{"compound": "(11-20)-oriented rhombohedral Al5As4Sb surface", "space_group": "R3m", "system": "8.2 Å film", "method": "PBEsol", "γ_surf [J m⁻²]": 0.71}
{"compound": "monoclinic PtNi3GeSi3", "space_group": "Pm", "system": "Pd at the Ni position (Pd_Ni) (next to 2 Ge, 4 Ni and 4 Si), 8.33% Pd", "method": "PBEsol", "density of electronic states g(E) within roughly 0.4 eV on either side of the Fermi level [states/eV per atom]": 0.299}
{"compound": "W3Ge2Si4", "space_group": "C2/m", "method": "PET-MAD-S 1.6 (machine-learned potential)", "volume per atom [Å3/atom]": 13.9}
{"compound": "(11-20)-oriented rhombohedral In2SiS surface", "space_group": "R3m", "system": "6.4 Å film", "method": "r2SCAN+rVV10", "remark": "doubtful: it includes the strain energy of another functional's geometry", "γ_surf [J m⁻²]": 0.61}
{"compound": "monoclinic Zr2TiN3", "space_group": "P2/m", "system": "neutral Ti vacancy (V_Ti), 24-atom cell", "method": "PBEsol", "density of electronic states g(E) within roughly 0.4 eV on either side of the Fermi level [states/eV per atom]": 0.308}
{"compound": "Zn6S2Se3Te", "space_group": "Pm", "system": "neutral Zn vacancy (site 1 of 6), 24-atom cell", "method": "PBEsol", "calculated largest energy gap near the Fermi level [eV]": 1.088, "calculated E_gap (HOMO-LUMO) [eV]": 0.000}
{"compound": "triclinic Ga4Al2As3P3", "space_group": "P1", "method": "PBEsol", "E_form [eV atom⁻¹]": -0.39}
{"compound": "(11-20)-oriented trigonal InGaPSb surface", "space_group": "P3m1", "system": "8.4 Å film", "method": "PBE", "ionization potential [eV]": 4.83}
{"compound": "trigonal InGaAlN3", "space_group": "P3m1", "system": "neutral Ga vacancy (V_Ga) (site 1 of 2), 36-atom cell", "method": "PBEsol", "average nearest-neighbor outward relaxation at the defect site [Å]": 0.275, "maximum atomic displacement in the host lattice [Å]": 0.300}
{"compound": "trigonal Cu2HfP2", "space_group": "P-3m1", "method": "PBEsol", "unit cell dimension a [Å]": 3.759, "c-axis lattice parameter [Å]": 6.068, "D_calc [g/cm³]": 8.220, "average nearest-neighbor distance [Å]": 2.350, "shortest interatomic contact [Å]": 2.277, "measured": "a = 3.799, c = 6.16 Å (powder)"}
{"compound": "tetragonal LaScTaNbO8", "space_group": "I-4", "method": "r2SCAN", "E_form [eV atom⁻¹]": -3.42}
{"compound": "cubic Na5Li3O4", "space_group": "P-43m", "method": "PBE", "maximum zone-centre vibrational frequency of the computational cell [cm⁻¹]": 429.3}
{"compound": "Na2ReI4Br2", "system": "two-dimensional (2D) nanosheet", "method": "PBE", "net spin moment [μ_B/atom]": 0.33}
{"compound": "(11-20)-oriented rhombohedral HfNiSi4 surface", "space_group": "R-3m", "system": "7.3 Å film", "method": "optB88-vdW", "remark": "doubtful: it includes the strain energy of another functional's geometry", "γ_surf [J m⁻²]": 1.54}
{"compound": "tetragonal KNa3Te2", "space_group": "P-4m2", "method": "LDA", "E_form [eV atom⁻¹]": -0.92}
{"compound": "rhombohedral NaAlSSe", "space_group": "R3m", "method": "LDA", "bulk modulus K [GPa]": 61}
{"compound": "trigonal Mg2Zn4S3Se3", "space_group": "P3m1", "method": "r2SCAN", "unit cell dimension a [Å]": 3.961, "c-axis lattice parameter [Å]": 19.59}
{"compound": "cubic Ga4SbP3", "space_group": "P-43m", "method": "GFN1-xTB (tight binding)", "maximum zone-centre vibrational frequency of the computational cell [cm⁻¹]": 294.5}
{"compound": "rock-salt SnSe", "space_group": "Fm-3m", "system": "(001) surface, 15.0 Å film", "method": "WC", "remark": "doubtful: it includes the strain energy of another functional's geometry", "γ_surf [J m⁻²]": 0.26}
{"compound": "Nb3SnS8", "space_group": "Imm2", "method": "PBE+D3(BJ)", "unit cell dimension a [Å]": 3.389, "b-axis lattice constant [Å]": 23.77, "c-axis lattice parameter [Å]": 5.876}
{"compound": "Ge3Si3N8", "space_group": "C2", "system": "neutral Ge vacancy (site 2 of 2), 28-atom cell, from the pure elements", "method": "PBEsol", "E_form [eV]": 8.46}
{"compound": "(11-20)-oriented trigonal HfZrTiN3 surface", "space_group": "P3m1", "system": "9.4 Å film", "method": "PBEsol", "work function [eV]": 2.97}
{"compound": "hexagonal HfB2", "system": "vanadium at the Hf position, 1 in 8", "method": "r2SCAN", "substitution energy E_sub [eV]": 1.63}
{"compound": "trigonal C2As2Te", "space_group": "P-3m1", "method": "PBE+D3(BJ)", "volume per atom [Å3/atom]": 15.9}
{"compound": "HfTiSiGeTe8", "system": "two-dimensional (2D) nanosheet", "method": "PBE", "mixing energy relative to isostructural HfTiGe2Te8 and HfTiSi2Te8 sheets [meV atom⁻¹]": 1.130}
{"compound": "orthorhombic Al6P2AsSb3", "space_group": "Pmm2", "system": "neutral Al vacancy (V_Al) (site 6 of 6), 48-atom cell", "method": "PBEsol", "average nearest-neighbor outward relaxation at the defect site [Å]": -0.265, "maximum atomic displacement in the host lattice [Å]": 0.476}
{"compound": "cubic TiC", "method": "PBE", "E_form [eV atom⁻¹]": -0.89, "measured": "formation enthalpy -184 kJ/mol"}
{"compound": "(110)-oriented orthorhombic LaSO surface", "space_group": "Cmce", "system": "8.0 Å film", "method": "HSE06+D3(BJ)", "ionization potential [eV]": 4.31}
{"compound": "(111)-oriented cubic Be3Mn surface", "space_group": "Pm-3m", "system": "9.3 Å film", "method": "LDA", "remark": "doubtful: it includes the strain energy of another functional's geometry", "γ_surf [J m⁻²]": 2.77}
{"compound": "monoclinic Sn6Ge2SSe5Te2", "space_group": "Pm", "method": "rev-vdW-DF2", "average bond length from Ge to its 3 closest atoms [Å]": 2.640, "average bond length from Sn to its 3 closest atoms [Å]": 2.847}
{"compound": "FeSe", "system": "thin (10-10)-oriented layer, about 10 Å thick, with Te for the outermost Se", "method": "LDA", "net spin moment [μ_B/atom]": 0.95}
{"compound": "tetragonal Y2BiO2", "space_group": "I4/mmm", "system": "neutral O vacancy (V_O), 25-atom cell", "method": "r2SCAN", "density of electronic states g(E) within roughly 0.4 eV on either side of the Fermi level [states/eV per atom]": 0.226}